Computed values

orthorhombic SiSe2 [Ibam] by AM05 (remark: it relaxed far from the starting structure) => lattice constant a 11.293 Å, lattice constant b 20.191 Å, lattice constant c 5.878 Å; vs measured: a = 5.76, b = 6.03, c = 9.76 Å (diffraction, on the paper's own axes)
K3SmAs2S8 [C2/c] by revTPSS => lattice constant a 10.499 Å, lattice constant b 19.241 Å, lattice constant c 9.065 Å, cell angle β 117.88 degrees
Cs2Cd3Te4 [Ibam] by DFT-PBE => lattice constant a 6.899 Å, lattice constant b 13.423 Å, lattice constant c 15.808 Å; vs measured: a = 6.667, b = 13.01, c = 15.39 Å (diffraction, on the paper's own axes)
molybdenum(III) sulfide [P21/m] by revTPSS => lattice constant a 6.121 Å, lattice constant b 3.166 Å, lattice constant c 8.630 Å, cell angle β 102.92 degrees
CaPtO3 [Cmcm] by rev-vdW-DF2 => lattice constant a 3.161 Å, lattice constant b 9.874 Å, lattice constant c 7.374 Å; vs measured: a = 3.126, b = 9.92, c = 7.351 Å (on the paper's own axes)
palladosilicide (dipalladium silicide) by BEEF-vdW => lattice constant a 6.553 Å, lattice constant c 3.542 Å; vs measured: a = 6.528, c = 3.437 Å (Fe2P type)
B2 YAu by DFT-HSE06 => lattice constant a 3.592 Å; vs measured: a = 3.559 Å (diffraction)
Ti5Si3 [P63/mcm] by LAK => lattice constant a 7.491 Å, lattice constant c 5.149 Å; vs measured: a = 7.465, c = 5.162 Å (Mn5Si3 type (D8_8), exact alloy composition not known)
Tl2Hg3Te4 [C2/c] by DFT-PBEsol => lattice constant a 12.598 Å, lattice constant b 7.430 Å, lattice constant c 13.607 Å, cell angle β 118.31 degrees
orthorhombic silicon(IV) sulfide by DFT-PBE => lattice constant a 6.360 Å, lattice constant b 11.142 Å, lattice constant c 5.591 Å; vs measured: a = 5.564 Å (structure determination, on the paper's own axes)
Ba2B10O17 [P-1] by rVV10 => lattice constant a 6.755 Å, lattice constant b 9.895 Å, lattice constant c 10.062 Å, cell angle α 77.06 degrees, cell angle β 83.25 degrees, cell angle γ 73.55 degrees
Na2ZnSn2S6 [Fdd2] by DFT-HSE06 => lattice constant a 13.045 Å, lattice constant b 23.880 Å, lattice constant c 7.390 Å; vs measured: a = 12.951, b = 23.58, c = 7.285 Å (293 K, diffraction, on the paper's own axes)